| formula | symmetry | theory | remark | result | observed |
|---|---|---|---|---|---|
| CdCl2-type CoCl₂ | - | MS2 | - | Co spin moment 2.60 μB | ordered moment 3.1 μB (rhombohedral, for Co, neutron diffraction) |
| Heusler Co₂FeGa | - | r²SCAN+D3 | - | Co spin moment 1.31 μB; Fe spin moment 2.94 μB | - |
| Co2Al5 | P63/mmc | vdW-DF-cx | - | Co spin moment 0.00 μB | - |
| CoP | Pnma | vdW-DF2 | - | Co spin moment 0.29 μB | - |
| Heusler Co2TiAl | Fm-3m | revPBE+D3 | - | Co spin moment 0.60 μB | ordered moment 0.35 μB (for Co) |
| full-Heusler Co₂TiSn | - | r²SCAN0 | - | Co spin moment 1.70 μB; Ti spin moment 0.79 μB | ordered moment 1.03 μB (for Co, Moment per Co) |
| CoSb₂O₆ | P4₂/mnm, no. 136 | PBE | - | Co spin moment 2.49 μB | ordered moment 3.3 μB (powder, for Co, neutron diffraction) |
| Co₃S₄ | Fd3̄m, no. 227 | OFR2 | - | Co spin moment 1.45 μB | - |
| Co₂FeSi | Fm3̄m, no. 225 | revPBE+D3 | - | Co spin moment 1.35 μB; Fe spin moment 2.73 μB | ordered moment 1.2 μB (L2_1 full Heusler, for Co, 300 K, XMCD at L2), ordered moment 2.6 μB (L2_1 full Heusler, for Fe, 300 K, XMCD at L2) |
| YCo3B2 | P6/mmm | optB86b-vdW | - | Co spin moment 0.00 μB | - |
| LuCo3B2 | P6/mmm | LDA | - | Co spin moment 0.00 μB | - |
| B2 CoAl | Pm3̄m, no. 221 | OFR2 | - | Co spin moment 0.00 μB | - |
| CoF₂ | P4₂/mnm, no. 136 | r²SCAN+D3 | D3 may have made this false | Co spin moment 2.59 μB | ordered moment 2.57 μB (rutile, powder, for Co, neutron diffraction) |
| shandite Co₃Sn₂S₂ | - | r²SCAN+rVV10 | - | Co spin moment 0.43 μB | ordered moment 0.28 μB (rhombohedral shandite, single crystal, for Co, 8 K, elastic neutron scattering) |
| B20 CoSi | P213 | B3LYP | - | Co spin moment 0.00 μB | - |
| Co3O4 | Fd-3m | vdW-DF-cx | - | Co spin moment 2.07 μB | ordered moment 3.4 μB (spinel, for Co, neutron diffraction) |